Calculated properties

BEEF-vdW run on Pt5CuAl4 intermetallic (space group P4/mmm) finished: V/N = 14.7 Å³ per atom
r2SCAN meta-GGA run on MgScAlTe4 (magnesium scandium aluminum telluride) (space group I-4), uniaxially strained by +0.5% along [110] finished: V/N = 34.9 Å³ per atom
HSE06+D3 run on AuS2Cl (space group C2221), uniaxially strained by +0.5% along [100] finished: V/N = 25.2 Å³ per atom
DFT (PBEsol) run on Y4SeO2 (space group R-3m), under biaxial strain of +0.5% in the (11-20) plane finished: V/N = 19.0 Å³ per atom
PET-MAD-S 1.6 (machine-learned potential) run on SrCuBi intermetallic (space group P-6m2) finished: V/N = 28.0 Å³ per atom
SOGGA run on BaCaTaNbO6 (space group F-43m), uniaxially strained by +1% along [001] finished: V/N = 13.1 Å³ per atom
DFT (PBEsol) run on R-diniobium pentoxide, under biaxial strain of +1.5% in the (100) plane finished: V/N = 14.1 Å³ per atom [experiment: unstrained Nb2O5 (C2/m): volume = 14.64 Å³/atom (diffraction)]
r2SCAN meta-GGA run on RbLi3Ga4H4 (rubidium lithium gallium hydride) (space group Pm) finished: V/N = 18.7 Å³ per atom
DFT (PBEsol) run on Mg4Mo3WN8 (magnesium molybdenum tungsten nitride) (space group Imm2) finished: V/N = 9.6 Å³ per atom
BEEF-vdW run on La6Sn3O2 (lanthanum tin oxide) (space group I4/mmm), under biaxial strain of +0.8% in the (001) plane finished: V/N = 30.0 Å³ per atom
rMS-RPBEl run on TaMnRhPt intermetallic (space group Pmmm), spin-parallel state (remark: doubtful) finished: V/N = 14.6 Å³ per atom
DFT (PBEsol) run on Ir7Pd2 intermetallic (space group P-62m) finished: V/N = 14.3 Å³ per atom
r2SCAN meta-GGA run on PbSi5C3Ge3 (space group P3m1) finished: V/N = 16.0 Å³ per atom
CAM-B3LYP run on MgAg2SiSe4 (space group I-42m) finished: V/N = 25.6 Å³ per atom
PET-OMAD-S (machine-learned potential) run on Ta6W intermetallic (space group R-3) finished: V/N = 17.3 Å³ per atom
rVV10 run on C4H12CuN2O4 (space group P21/c), external pressure of 0.5 GPa finished: V/N = 8.2 Å³ per atom [experiment: C4H12CuN2O4 (P21/c) at ambient pressure: volume = 8.71 Å³/atom (295 K, diffraction)]
DFT (PBEsol) run on Pt6AgAu intermetallic (space group P4/mmm), under biaxial strain of -1.5% in the (001) plane finished: V/N = 15.3 Å³ per atom
MACE-MPA-0+D3(BJ) (machine-learned potential) run on Hf2PtS2Se4 (space group Cm), uniaxially strained by -1% along [001] finished: V/N = 22.2 Å³ per atom
r²SCAN+D3(BJ) run on O1-NiO2 (space group P-3m1), +3% uniaxial strain along [0001] finished: V/N = 10.0 Å³ per atom
rev-vdW-DF2 run on cadmium(II) telluride (CdTe) (space group R-3m) finished: V/N = 32.6 Å³ per atom [experiment: CdTe (F-43m): volume = 34.01 Å³/atom (diffraction)]
HSE06 hybrid DFT run on Ag2GeS3 (space group Cmc21), under biaxial strain of +1.6% in the (100) plane finished: V/N = 22.9 Å³ per atom [experiment: unstrained Ag2GeS3 (Cmc21): volume = 22.06 Å³/atom (diffraction)]
rev-vdW-DF2 run on Hf2ZrSe4Te2 (space group Cm), external pressure of 6 GPa finished: V/N = 23.4 Å³ per atom
DFT (PBEsol) run on Ti5Ni4Al (space group P4/mmm) finished: V/N = 13.7 Å³ per atom
DFT (PBEsol) run on Ag12In3Bi intermetallic (space group Im-3m), uniaxially strained by -2.4% along [001] finished: V/N = 18.2 Å³ per atom